Computed values

## CsRbCaBr4 [I4mm, tetragonal]
PBEsol results
hole effective mass (harmonic mean over directions): 2.131 m_0

## La2CaTiO6 [R-3, rhombohedral]
MS0 results
theoretical Eg: 3.84 eV

## AgMnInS3 [P1, triclinic], +2% biaxial strain in the (001) plane
HSE06 results
volume per atom: 24.4 Å³ per atom

## PbSi4C5 [I-4, tetragonal]
r2SCAN results
remark: without LO-TO splitting
highest optical phonon frequency at Γ: 818 cm⁻¹

## NaEuS2 [R-3m]
PBEsol results
a-axis length: 4.036 Å
c: 19.55 Å
density: 4.319 g/cm3
average nearest-neighbor distance: 2.809 Å
average distance from Eu to its 6 nearest neighbors: 2.773 Å
measured: a = 4.042, c = 19.92 Å (powder, diffraction)

## Zn3CdSSe2Te [Pm, monoclinic]
SCAN results
remark: doubtful: it includes the strain energy of another functional's geometry
E_form: -0.66 eV/atom

## LiSeAsS [Pm, monoclinic]
r2SCANh+SOC results
theoretical minimum vertical band gap: 0.620 eV

## SnHgS2 [C2, monoclinic]
HSE06 results
remark: doubtful: it includes the strain energy of another functional's geometry
E_form: -0.24 eV/atom

## Ta2NbS6 [Cm, monoclinic]
r2SCAN+D3(BJ)-ATM+SOC results
volume per atom: 19.7 Å³ per atom

## RbCl2F [P4/mmm], +1% uniaxial strain along [100]
LDA results
volume per atom: 24.4 Å³ per atom

## LuGaO3 [Imma, orthorhombic]
MACE-MPA-0 (machine-learned potential) results
lowest zone-center optical phonon frequency (negative if imaginary): -101.9 cm⁻¹

## NbVMn2 [Fm-3m, cubic], on the lattice of NbVMo2
PBEsol+SOC results
remark: doubtful
net magnetization: 0.21 μB/atom